Simulation summary

(010) ordered In0.4Ga0.6P0.4As0.6 surface (Imm2), film thickness 4.1 Å by LDA (remark: doubtful: it includes the strain energy of another functional's geometry) => E_surf 0.65 J/m^2
TiMo3CN3 (P3m1), B substituting for N (site 2 of 6), 16.7% B by TPSS => mean density of states in a window of roughly ±0.4 eV centred on EF 0.470 states/eV per atom
cubic BAs (F-43m), (110) surface, 11.8 Å film by PBEsol => ionization energy 5.12 eV
Sn3SiO8 (R-3), neutral O vacancy (next to 3 Sn), 24-atom cell, from the pure elements by PBE => ΔEf 2.96 eV
antifluorite AsRh2, Sb atom occupying an As lattice site, 25% Sb doping by LAK => mean density of states in a window of roughly ±0.4 eV centred on EF 0.384 states/eV per atom
Al2As3Ga (Imm2), neutral Al-site vacancy, supercell size: 30 atoms, reference: pure elements by PBE (remark: doubtful: it includes the strain energy of another functional's geometry) => ΔEf 3.71 eV
(10-10) wurtzite boron nitride surface, film thickness 11.0 Å by WC => computed lowest direct band-gap energy E_dir 4.598 eV [observed: BN (hexagonal (h-BN), P63/mmc): smallest direct gap 6.45 eV (film, doped, 300 K, photocurrent excitation spectroscopy)]
(010) AlMo3 surface (Immm), film thickness 6.6 Å by PBE => workfunction 4.76 eV
ordered Ge0.5Si0.5CrTe3 (R3) by r²SCAN+rVV10 => net magnetic moment μ 0.60 Bohr magnetons per atom
ordered Ga0.5Al0.5As (P1), Zn atom occupying a Ga lattice site (site 2 of 2), 1 of 8 replaced by AM05 => computed max. energy gap near EF 1.289 eV, computed ε(lowest unoccupied) − ε(highest occupied) 0.000 eV
Al2NbRu4Ti (R-3m), neutral Ti-site vacancy, 32 atoms/cell by PBE (remark: doubtful) => mean density of states in a window of roughly ±0.4 eV centred on EF 0.606 states/eV per atom
(110) B2 MnRh surface, film thickness 8.5 Å by PBEsol => mean density of states in a window of roughly ±0.2 eV centred on EF 1.050 states/eV per atom, spin polarization near the Fermi level 37.94 %, highest spin magnetic moment among all atomic sites 3.625 μ_B